{"formula": "willemite-II trisilicon tetranitride", "case": "+1.5% uniaxial strain along [111]", "xc": "PBEsol", "volume [Å³/atom]": 9.7, "measured": "unstrained Si3N4 (P63/m): volume 10.39 Å³/atom (200 K, diffraction)"}
{"formula": "Si3Ge5", "sg": "P-43m", "xc": "HSE06", "calculated smallest direct gap [eV]": 1.110}
{"formula": "tetragonal ordered AlP0.5As0.5", "sg": "P-4m2, no. 115", "case": "+3% shear strain between [001] and [110]", "xc": "r²SCAN", "energy relative to the unstrained cell [meV/atom]": 3.813, "shear stress [GPa]": 1.881}
{"formula": "monoclinic GeSi3Ti3Zr", "sg": "Pm, no. 6", "case": "-1.2% biaxial strain in the (001) plane", "xc": "r²SCAN", "longest distance from Zr to its first shell of neighbours [Å]": 2.947, "strain normal to the (001) plane [%]": 1.069}
{"formula": "monoclinic NiSi8Zr7", "sg": "Pm, no. 6", "case": "on the lattice of Ti7NiSi8", "xc": "r²SCAN", "mean distance to the nearest neighbour [Å]": 2.436, "mean distance from the Zr site to its 7 nearest neighbours [Å]": 2.638}
{"formula": "orthorhombic Ge2Se8SnZr", "sg": "Pmm2, no. 25", "case": "at 8 GPa", "xc": "optB88-vdW", "density of states within about 0.4 eV of the Fermi level [states/eV per atom]": 0.422}
{"formula": "orthorhombic ordered GaP0.5As0.5", "sg": "Pmn21, no. 31", "case": "-1% biaxial strain in the (001) plane", "xc": "PBEsol", "hole mass (harmonic mean over directions) [m_e]": 0.152, "energy relative to the unstrained cell [meV/atom]": 1.760, "mean in-plane stress, positive in tension [GPa]": -1.328}
{"formula": "Ti3Nb3Al2C4", "sg": "P-3m1", "case": "+1.5% biaxial strain in the (10-10) plane", "xc": "PBE", "density of states within about 0.4 eV of the Fermi level [states/eV per atom]": 0.329, "energy relative to the unstrained cell [meV/atom]": 6.403, "mean in-plane stress, positive in tension [GPa]": 5.527}
{"formula": "cubic CNdNi3", "sg": "Pm-3m, no. 221", "case": "at 3 GPa", "xc": "SevenNet-l3i5 (machine-learned potential)", "volume [Å³/atom]": 12.6}
{"formula": "orthorhombic MoPt2", "sg": "Immm, no. 71", "xc": "PBE", "lattice constant a [Å]": 2.780, "lattice constant b [Å]": 3.973, "lattice constant c [Å]": 8.357, "density [g/cm³]": 17.49, "mean distance to the nearest neighbour [Å]": 2.746, "shortest distance from Pt to its first shell of neighbours [Å]": 2.729, "measured": "a = 2.765, b = 3.938, c = 8.296 Å (diffraction, on the paper's own axes)"}
{"formula": "HfTiSi2", "sg": "Pmc21", "case": "-2% uniaxial strain along [010]", "xc": "PBEsol", "density of states within about 0.2 eV of the Fermi level [states/eV per atom]": 0.259, "energy relative to the unstrained cell [meV/atom]": 5.901, "uniaxial stress, positive in tension [GPa]": -5.861}
{"formula": "ZrTiO4", "sg": "P21/m", "xc": "LDA", "volume [Å³/atom]": 10.4}